SnBr2 (Pnma): theory against experiment

Cohesive energy. Calculations give 2.95 eV/atom with r2SCAN+rVV10. Experiment gives 2.71 eV per atom (heats of formation) and 193 kcal/mol, or 2.79 eV per atom (298 K).

Density. Calculations give 4.936 g/cm³ with r2SCAN+rVV10, 5.04 g/cm³ with rev-vdW-DF2, 5.01 g/cm³ with optB86b-vdW and 5.22 g/cm³ with vdW-DF-cx. Measurements give 4.92 g/cm³ and 4.923 g/cm³.

Band gap. Calculations give 3.83 eV with evGW@r2SCAN, 2.68 eV with MS1, 2.36 eV with rev-vdW-DF2, 3.11 eV with HSE12s, 4.14 eV with PBE0@PBE, 2.72 eV with DFT-r2SCAN, 8.56 eV with Hartree-Fock, 3.57 eV with evGW0@PBEsol, 3.44 eV with GW (G0W0 from LDA), 4.01 eV with G0W0 with spin-orbit coupling, 3.14 eV with DFT-HSE06, 3.59 eV with GW (G0W0 from r2SCAN), 2.71 eV with r2SCAN+rVV10 and 2.25 eV with DFT (LDA). In the lab it is 3.4 eV (powder, 300 K, diffuse reflectance) and 3.5 eV (single crystal, 300 K, optical absorption).

Formation energy. Calculations give -0.832 eV/atom with r2SCAN+rVV10, -0.769 eV/atom with vdW-DF-cx, -0.797 eV/atom with optB86b-vdW and -1.03 eV/atom with rev-vdW-DF2. Measurements give -63.6 kcal/mol, or -0.919 eV/atom (formation enthalpy, single crystal, 298 K), -266.3 kJ/mol, or -0.92 eV/atom (formation enthalpy, 298 K) and -266.1 kJ/mol, or -0.9193 eV/atom (formation enthalpy, 298 K).